compound & space group & observed & theory & result \\
\hline
orthorhombic Cs$_2$O$_4$S & - & a = 8.239, b = 6.256, c = 10.937 Å (diffraction, on the paper's own axes) & r2SCAN+D3 & lattice constant a 8.205 Å; lattice parameter b 6.224 Å; unit-cell edge length c 10.891 Å \\
Rh$_2$SnV & I4/mmm & a = 4.062, c = 7.291 Å (diffraction) & GGA-PBEsol & lattice constant a 4.019 Å; unit-cell edge length c 7.332 Å \\
Al$_2$CuO$_4$ spinel & - & a = 8.09 Å (H1_1 (spinel type), diffraction) & GGA-PBEsol & lattice constant a 8.082 Å \\
zircon-type O$_4$VYb & - & a = 7.034, c = 6.243 Å (tetragonal) & BLYP & lattice constant a 7.212 Å; unit-cell edge length c 6.358 Å \\
zinc blende AsIn & F$\bar{4}$3m & a = 6.06 Å (300 K) & HSE06+D3 & lattice constant a 6.026 Å \\
Bi$_2$Cl$_3$Cs$_3$I$_6$ & P$\bar{3}$m1 & a = 8.244, c = 10.034 Å (trigonal layered <111> halide perovskite, 300 K, synchrotron powder XRD refinement) & GGA-PBEsol & lattice constant a 8.190 Å; unit-cell edge length c 9.931 Å \\
Br$_9$Rb$_3$Sb$_2$ & P$\bar{3}$m1 & a = 7.939, c = 9.718 Å (diffraction) & r2SCAN+rVV10 & lattice constant a 7.736 Å; unit-cell edge length c 9.597 Å \\
Li$_2$O$_3$Si & Cmc2$_1$ & a = 9.394, b = 5.404, c = 4.649 Å (298 K, diffraction, on the paper's own axes) & rVV10 & lattice constant a 9.395 Å; lattice parameter b 5.393 Å; unit-cell edge length c 4.723 Å \\
hcp Ho & P6$_3$/mmc & a = 3.58, c = 5.62 Å (hcp, 298 K) & vdW-DF2 & lattice constant a 3.642 Å; unit-cell edge length c 5.670 Å \\
CsLaO$_{12}$P$_4$ & P2$_1$ & - & rVV10 & lattice constant a 7.277 Å; lattice parameter b 9.361 Å; unit-cell edge length c 8.874 Å; β angle 99.25 deg \\
ThOS & P4/nmm & a = 3.96, c = 6.75 Å (tetragonal) & r²SCAN & lattice constant a 3.977 Å; unit-cell edge length c 6.772 Å \\
perite BiClO$_2$Pb & - & a = 5.627, b = 12.425, c = 5.575 Å (diffraction, on the paper's own axes) & GGA-PBEsol & lattice constant a 5.616 Å; lattice parameter b 12.268 Å; unit-cell edge length c 5.571 Å \\
Pb$_3$Y$_5$ & P6$_3$/mcm & - & LAK & lattice constant a 9.173 Å; unit-cell edge length c 6.764 Å \\
1T-NiTe$_2$ & - & a = 3.869, c = 5.308 Å (melonite, cadmium iodide type) & vdW-DF-cx & lattice constant a 3.844 Å; unit-cell edge length c 5.172 Å \\
CsSbSe$_2$ & P2$_1$/c & - & MS2 & lattice constant a 7.706 Å; lattice parameter b 10.383 Å; unit-cell edge length c 7.481 Å; β angle 102.62 deg \\
half-Heusler CdLiP & F$\bar{4}$3m & a = 6.087 Å (MgAgAs type) & HSE06+D3 & lattice constant a 5.970 Å \\